compound, symmetry, case, functional, remark, result, experiment
LiMnBiO, "Pmma, #51", -, DFT-HSE06, -, maximum atom-resolved spin moment 3.737 μ_B, -
CsCdGaP2, C2/m, -, DFT-PBEsol, -, electron band mass 0.16 m0, -
Au2In3Sb2, "Fmm2, #42", under 6 GPa pressure, DFT-r2SCAN, -, density of states within about 0.2 eV of the Fermi energy 0.395 states/eV per atom, -
Ag2CdSnTeS2Se, "Cm, #8", uniaxial strain ∥ [010]: -1.2%, DFT-HSE06, -, atomic volume 27.6 A^3/atom, -
In2SnS, "P1, #1", -, BEEF-vdW, doubtful: it includes the strain energy of another functional's geometry, total energy with respect to the I-42d-ordered phase 42.67 meV per atom, -
Ti2VSSe5, "P3m1, #156", under +3% shear between [11-20] and [1-100], rev-vdW-DF2, -, computed energy band gap 0.00 eV, -
ZrPd5Zn, "P4/mmm, #123", -, DFT-r2SCAN, -, atomic volume 16.1 A^3/atom, -
rock-salt SnS, Fm-3m, at 4.5 GPa, DFT-HSE06, -, atomic volume 22.8 A^3/atom, SnS (Fm-3m) at ambient pressure: volume = 24.39 Å³/atom (diffraction)